1. LaSeF [P63/mmc]: DFT (r2SCAN) a-axis length 4.223 Å, c-axis lattice parameter 8.247 Å, crystal density 6.177 g/cm3, average nearest-neighbor distance ⟨d_NN⟩ 2.690 Å; vs expt.: a = 4.217, c = 8.188 Å
2. fluorite-type NiSi2, +2% (001) biaxial strain: GFN1-xTB (tight binding) (remark: without LO-TO splitting) highest phonon wavenumber at q = 0 (without LO–TO splitting) 244 1/cm